GGA-PBE gives hexagonal Fe6GaSn in P-6m2 (under 2.5 GPa) a N(E) within ~0.2 eV of E_F of 0.572 states/eV per atom, a spin polarization ratio near the Fermi energy of -26.04 % and a highest spin magnetic moment among all atomic sites of 2.227 μB. GGA-PBE predicts that TiVZn6 in P4/mmm (+1% uniaxial strain along [110]) has a cell parameter a of 3.896 Å, a lattice parameter c of 7.682 Å, a density ρ of 6.992 g/cm³, an average nearest-neighbor distance of 2.714 Å, a shortest V nearest-neighbour distance of 2.704 Å and a distance from vanadium to the furthest atom in its first coordination sphere of 2.767 Å. DFT-LDA gives cubic Mo2Co in Fm-3m a cell parameter a of 5.633 Å, a density ρ of 9.320 g/cm³, an average nearest-neighbor distance of 2.439 Å, a shortest Mo nearest-neighbour distance of 2.439 Å and a distance from molybdenum to the furthest atom in its first coordination sphere of 2.439 Å. GGA-PBE predicts that LiInC12 in P6/mmm (remark: without LO-TO splitting) has a highest phonon wavenumber at q = 0 (without LO–TO splitting) of 1398 1/cm. PET-OMat-S (machine-learned potential) gives rhombohedral Cd5S3Se2 in R3m (under 8 GPa) a V/N of 24.4 Å³/atom. r2SCAN meta-GGA predicts that monoclinic Co8GeSi7 in Pm has a magnetic moment of 0.23 μ_B/atom. Experimentally, RbBr (Fm-3m) has a highest zone-centre phonon of 88 cm⁻¹ (film, far-infrared transmission). GGA-PBE predicts that B1 RbBr (remark: without LO-TO splitting) has a highest phonon wavenumber at q = 0 (without LO–TO splitting) of 76 1/cm. HSE06@PBE gives orthorhombic CaPbZr2O6 in Pmm2 a computed minimum direct band gap of 4.656 eV.